Computed values

AgAuIr2O4 (space group R-3m)
functional: vdW-DF3-opt2
heat of formation: -0.43 eV atom⁻¹

CsHgBr2Cl (space group P4/mbm)
functional: r2SCAN+rVV10
D_calc: 5.26 g/cm3
decomposition energy (negative if stable): 10 meV per atom
cohesion energy: 2.44 eV atom⁻¹

cubic Mg2Ge
functional: r2SCAN meta-GGA
D_calc: 3.14 g/cm3
decomposition energy (negative if stable): -101 meV per atom
cohesion energy: 2.79 eV atom⁻¹
experimental value: density 3.08 g/cm³ (antifluorite)

LaInSe2 (space group Amm2)
functional: HSEsol
magnetic moment per atom: 0.00 μB/atom

K3CuGe4 (space group P-4m2)
functional: DFT (PBE)
heat of formation: -0.16 eV atom⁻¹

Mn3GaN(310) surface (space group Pm-3m)
functional: r2SCAN meta-GGA
specific surface energy: 1.34 J/m^2

Ra2BaPoO6 (space group C2/m)
functional: r2SCAN meta-GGA
atomic volume: 18.6 Å³/atom

Rh3TiTe6 (space group P-31c), spin-paired calculation
functional: r2SCAN meta-GGA
D_calc: 7.93 g/cm3
cohesion energy: 4.01 eV atom⁻¹
electronic DOS g(E_F): 0.703 per eV per atom

La2Sb(001) surface (space group I4/mmm)
functional: DFT (PBE)
vacuum work function: 2.41 eV

NaTaO3 (space group R-3c)
functional: r2SCAN meta-GGA
D_calc: 7.08 g/cm3
cohesion energy: 6.41 eV atom⁻¹
experimental value: NaTaO3 (Pnma): density 7.127 g/cm³ (single crystal)

RbCuAlF6 (space group P4mm)
functional: r2SCAN meta-GGA
atomic volume: 13.9 Å³/atom

rock-salt CuCl
functional: r2SCAN+rVV10
atomic volume: 16.1 Å³/atom
experimental value: CuCl (P63mc): volume 21.25 Å³/atom (diffraction)

Ba2Pb2BiO8 (space group C2/m)
functional: r2SCAN meta-GGA
D_calc: 7.22 g/cm3
decomposition energy (negative if stable): 62 meV per atom
cohesion energy: 4.35 eV atom⁻¹
electronic DOS g(E_F): 0.26 per eV per atom

U2TaC3 (space group P6_3/mmc)
functional: r2SCAN meta-GGA
magnetic moment per atom: 0.46 μB/atom

Cs2NaAcCl6 (space group Fm-3m)
functional: G0W0 with spin-orbit coupling
calculated VBM–CBM gap: 8.14 eV

Cs2BaOsO6 (space group Fm-3m)
functional: r2SCAN meta-GGA
heat of formation: -1.82 eV atom⁻¹

Ag2HgS2 (space group P2_1/c)
functional: r2SCAN meta-GGA
calculated E_g^dir: 1.02 eV

Fe3MoO6 (space group R3)
functional: r2SCAN+U
calculated E_g^dir: 1.54 eV

CsRb2Au3Bi2 (space group R-3m)
functional: r2SCAN+rVV10
atomic volume: 33.9 Å³/atom

K2NiF4-type K2MgF4
functional: HSE06 hybrid DFT
calculated VBM–CBM gap: 8.95 eV

LiH2PO4 (space group P4_2cm)
functional: r2SCAN+D4
heat of formation: -1.94 eV atom⁻¹
experimental value: LiH2PO4 (Pna21): formation enthalpy -1586.6 kJ/mol (298 K)

CaCl2 (space group Pnma)
functional: DFT (PBE)
calculated VBM–CBM gap: 5.48 eV
experimental value: CaCl2 (Pnnm): band gap 10.5 eV (single crystal, XPS and quantum yield)

Heusler TmAu2In (space group Fm-3m)
functional: DFT (PBE)
K_0: 95 GPa

Cu3N (space group Pm-3m)
functional: the RPA on formation and cohesion (on PBEsol's orbitals)
E_f (RPA): 0.28 eV atom⁻¹
E_coh (RPA): 3.34 eV atom⁻¹
experimental value: formation enthalpy 0.193 eV/atom (D0_9, 298.15 K)